First-principles data

PbCsCl$_3$ (space group R3m), +1% (0001) biaxial strain, out-of-plane dimension fixed by HSE06@PBE → calculated energy band gap 2.6 eV
AlB$_2$N$_3$ (space group C2/m), external pressure of 1 GPa by HSE06@PBE → calculated energy band gap 4.4 eV
Mg2CdHg3O6 (space group R3), +1% biaxial strain in the (0001) plane by HSE06+D3(BJ) → calculated energy band gap 0.7 eV
CrAgSe$_2$ (space group R3m), FM ordering by HSE03 → calculated energy band gap 0.8 eV; vs lab value: CrAgSe2 (ordered layered phase, R3m): band gap 0.5 eV (single crystal, optical conductivity from reflectivity)
Ta3NbCN3 (space group Cm), at 12 GPa by SCAN → calculated energy band gap 0.0 eV
CuGaInO$_4$ (space group R3m), uniaxial [11-20] strain of -0.75% by DFT (PBE) → calculated energy band gap 0.0 eV
BiSbS3 (space group Cm) by hybrid DFT (HSE06) → calculated energy band gap 1.2 eV
spinel Ni$_2$CoS$_4$ (space group Fd-3m), under biaxial strain of +1.2% in the (001) plane by DFT (PBEsol) → calculated energy band gap 0.0 eV; vs lab value: unstrained Ni2CoS4 (spinel, Fd-3m): band gap 0 eV (metallic, no gap)
Ge2InSbTe5 (space group Cm), +3% biaxial strain in the (100) plane by HSE06@PBE (remark: doubtful: the k-points may have missed a band edge, or a crossing of bands) → calculated energy band gap 0.7 eV
Ge$_4$SSe$_3$ (space group Pm) by DFT (r2SCAN) → calculated energy band gap 1.0 eV; vs lab value: GeS0.25Se0.75 (alloy, Pnma): band gap 1.27 eV (nanostructure, diffuse reflectance)
Ru$_2$CoSi$_6$ (space group Immm), fixed CoNi$_2$Si$_6$ cell by DFT (PBE) → calculated energy band gap 0.0 eV
MoWTe$_4$, two-dimensional structure, uniaxially strained in-plane by -0.75%, normal to a shortest lattice vector by DFT (PBEsol) → calculated energy band gap 1.2 eV
Y$_2$O$_3$ (space group P6/mmm), initially P-62m by HSE06@PBE → calculated energy band gap 3.6 eV; vs lab value: Y2O3 (cubic, Ia-3): band gap 5.6 eV
Bi2S3, sheet, +1.2% biaxial strain in its plane by DFT (PBE) → calculated energy band gap 1.0 eV
Sn$_4$Se$_5$Te$_3$ (space group Pm), fixed W$_4$Se$_5$Te$_3$ cell by rev-vdW-DF2 → calculated energy band gap 0.0 eV
PbSiP$_2$ (space group R3m) by PBE0 → calculated energy band gap 1.4 eV